Ba2UZnO6 (Fm-3m), neutral antisite uranium on the zinc sublattice, 40-atom cell, from the pure elements | MACE-MPA-0+D3(BJ) (machine-learned potential) | defect formation enthalpy ΔH_f -4.63 eV
YAu2Zn5 (C2/m) | GGA-PBEsol | density of states within about 0.4 eV of the Fermi energy 0.341 states/eV per atom
Ga4NP2Sb (Pmm2), tellurium atom occupying an antimony lattice site, 1 in 4 | r2SCAN meta-GGA | density of states within about 0.4 eV of the Fermi energy 0.119 states/eV per atom
MgMnIn4S8 (R3m), chlorine atom occupying a sulfur lattice site (next to 3 In and 1 Mg), 1 in 16 | r2SCAN+rVV10 (remark: not the ground state; doubtful: the moment doesn't fit the electron count, so bands are partly filled on this k-mesh) | cell spin magnetic moment 9.776 μB | maximum site-projected spin moment 4.482 μB
Ba2PdZn3Ga4 (P-4m2), neutral barium vacancy, 30-atom cell, from the pure elements | SevenNet-l3i5 (machine-learned potential) | defect formation enthalpy ΔH_f 2.54 eV
antifluorite dilithium oxide, cadmium atom occupying a lithium lattice site, 3.85% Cd | revM11 (remark: doubtful: the cells may differ in a second way, such as a distortion that only some of them made, so their differences needn't come from the stated change) | calculated maximum bandgap in the neighbourhood of the Fermi energy 6.033 eV | calculated energy gap between occupied and unoccupied states 6.033 eV [experiment: undoped Li2O (Fm-3m): optical gap 6.6 eV (optical absorption)]
Hf2SnSe5Te (Cm), two-dimensional crystal, 1 layer | HSE06+D3 (remark: doubtful) | electron affinity 5.31 eV
xieite (ferrous chromite), neutral chromium vacancy, 42-atom cell | HSEsol | calculated maximum bandgap in the neighbourhood of the Fermi energy 0.697 eV | calculated energy gap between occupied and unoccupied states 0.560 eV | cell spin magnetic moment 4 μB | maximum site-projected spin moment 4.118 μB [experiment: undoped FeCr2O4 (Fddd): band gap 2.5 eV (single crystal, 10 K, optical conductivity onset from reflectivity)]
MnGeS4 (C2/m), two-dimensional crystal, 2 layers | r2SCAN+rVV10 | density of states within about 0.2 eV of the Fermi energy 0.156 states/eV per atom | degree of spin polarisation around E_F 29.27 % | maximum site-projected spin moment 3.068 μB
MgTl2SnS4 (I-42m), neutral tin vacancy, 32-atom cell | HSE06 hybrid DFT (remark: doubtful: the cell's symmetry or starting geometry may have kept it from a lower structure) | calculated maximum bandgap in the neighbourhood of the Fermi energy 1.311 eV | calculated energy gap between occupied and unoccupied states 0.000 eV
ZrSn3S7Se (P1), neutral S vacancy (site 1 of 7), 24-atom cell | DFT-LDA | calculated energy gap between occupied and unoccupied states 0.000 eV
ScAg2Zn (Cmcm), (010) facet, 10.2 Å film | SG4 | WF 3.38 eV
Ba2IrAuGe (P4/nmm), (110) facet, 6.5 Å film | HSE06 hybrid DFT | WF 2.45 eV
Cs2LiAgBr4 (P4mm) | MACE-MPA-0 (machine-learned potential) | V/N 36.9 A^3/atom
In2TeSe (R-3m), phosphorus atom occupying a selenium lattice site, 25% P | HSE06 hybrid DFT (remark: doubtful) | density of states within about 0.4 eV of the Fermi energy 0.345 states/eV per atom
MgZnGa6 (P4/mmm), Al substituting for Ga (next to 8 Ga, 2 Mg and 2 Zn), 1 in 24 | r2SCAN meta-GGA | unit-cell edge length a 4.105 Å | unit-cell parameter c 8.234 Å | avg. dopant–NN distance (12 neighbors) 2.882 Å | atomic volume change ΔΩ/Ω_0 -0.162 %